Simulation summary

According to PW91, Lu2AgGa (P4/mmm) (under 6 GPa) has an electronic density of states near the Fermi level (within about 0.2 eV) of 0.520 states/eV per atom. At the r2SCAN+rVV10 level, Nb3WO8 (Cmmm) (+2% biaxial strain in the (010) plane) shows a calculated energy gap of 0.00 eV. According to PBE, ZrPbSi2O8 (Pmmm) (remark: doubtful: the gap is so narrow that the bands may be inverted) has an effective mass of electrons of 0.24 m_0. As measured, InTe (Fm-3m) at ambient pressure has a volume of 29.22 Å³/atom (diffraction). According to LAK, rock-salt InTe (under 4 GPa) has a volume per atom of 30.0 Å^3/atom. At the r2SCAN level, an isolated sheet of CdSMoO6 shows a CBM depth below vacuum of 5.81 eV. According to PBEsol, ordered Ta5Ge1.5Si1.5 (Fmm2) (remark: doubtful: it includes the strain energy of another functional's geometry) has a ΔH_f of -0.52 eV/atom. According to rev-vdW-DF2, WTa3SeTe7 (Pm) has a volume per atom of 25.6 Å^3/atom. According to PBEsol, MoRu (P-6m2) (-3.6% biaxial strain in the (0001) plane) (remark: without LO-TO splitting) has a top zone-centre optical mode of 168 cm^-1. According to rigid-ion Morse (force field), ZnGeSi2O7 (C2) has a compression modulus of 179 GPa. At the PBEsol level, Mo2MnSi (Fm-3m) (remark: not the ground state) shows a ΔH_f of -0.11 eV/atom. According to PBEsol, HfSi5N8 (I-4) (remark: doubtful) has a hole conductivity effective mass (directional harmonic mean) of 1.918 m_0. According to PBE, ordered Zr0.25Ti0.75O2 (P-4m2) has a volume per atom of 12.3 Å^3/atom. According to PBEsol, SrLaGaO4 (I4mm) (under biaxial strain of -0.75% in the (110) plane) has an E_strain of 1.519 meV atom⁻¹ and an avg. in-plane stress (+ = tension) of -2.180 GPa. At the PET-OMAD-S (machine-learned potential) level, Mg3Hg4S2Se5 (R3m) shows a single-crystal elastic constant C44 of 11.60 GPa. According to PBEsol, ordered Hf0.25Zr0.25Ti0.5Si (Pm) has a cell length a of 5.121 Å, a b lattice parameter of 3.699 Å, a c-axis lattice parameter of 6.710 Å, a mass density of 6.240 g/cm³, a ⟨d_NN⟩ of 2.524 Å and a ∠(a, c) of the conventional cell of 90.08 °. According to HSEsol, HfTiZr2O8 (I-42m) has a calculated energy gap of 5.03 eV. According to r2SCAN, In2Ga3N5 (R3m) has a volume per atom of 13.1 Å^3/atom. At the r2SCAN level, TiHfCN (Cm) shows a cell length a of 10.44 Å, a b lattice parameter of 3.158 Å, a c-axis lattice parameter of 5.430 Å, a mass density of 9.522 g/cm³, a ⟨d_NN⟩ of 2.171 Å and a ∠(a, c) of the conventional cell of 100.5 °. According to PBE, WO3 (P4/nmm) (-3% biaxial strain in the (110) plane) has a lowest zone-center optical phonon frequency (negative if imaginary) of -270.2 cm^-1. According to MACE-MPA-0 (machine-learned potential), InGa2As2Sb (P3m1) (under biaxial strain of +2% in the (10-10) plane) has a volume per atom of 28.6 Å^3/atom. According to PET-OMAD-S (machine-learned potential), ordered Sn0.5Ge0.5C7 (P-4m2) (under 16 GPa) has a volume per atom of 7.1 Å^3/atom. At the r2SCAN level, CoNiSi4 (P4/mmm) shows a cell length a of 3.772 Å, a c-axis lattice parameter of 5.326 Å, a mass density of 5.041 g/cm³ and a ⟨d_NN⟩ of 2.300 Å. According to SevenNet-0 (machine-learned potential), PbSiGe2 (P-4m2) (uniaxial [110] strain of -2%) (remark: doubtful: it relaxed to a cell whose proportions differ from the given one's by over 8%) has a volume per atom of 27.5 Å^3/atom. According to SevenNet-l3i5 (machine-learned potential), TaMoC2 (Pmm2) has a Hill shear modulus of 151.4 GPa, an E_VRH of 373.3 GPa, a VRH Poisson's ratio of 0.233, a polycrystalline P-wave velocity of 6.168 km/s, a transverse elastic wave velocity in the polycrystal of 3.639 km/s and an elastic-constant Debye temperature T_D of 541.0 K. At the HSE06@PBE level, Cd6S3Se2Te (Cm) (+1% uniaxial strain along [100], other dimensions held) shows a calculated energy gap of 1.17 eV. According to PBE+D3(BJ), LiV3Se6 (P-3m1) has a total magnetic moment per atom of 0.07 μB/atom. At the PBEsol level, Rb2S3 (Cmc21) shows a hole conductivity effective mass (directional harmonic mean) of 2.573 m_0. At the r2SCAN level, ordered Sn0.25Ge0.75Se0.5Te0.5 (Pm) shows a calculated energy gap of 0.40 eV. At the r2SCAN+rVV10 level, SrSc2HfO6 (Imm2) shows a hole conductivity effective mass (directional harmonic mean) of 1.225 m_0. At the PBEsol level, ordered In0.5Ga0.25Al0.25Sb (I-4) shows a volume per atom of 31.5 Å^3/atom. According to PBEsol, In2AlP3 (Imm2) (remark: without LO-TO splitting) has a top zone-centre optical mode of 418 cm^-1. At the MACE-MPA-0 (machine-learned potential) level, FeAsO4 (Cmcm) shows a compression modulus of 84 GPa.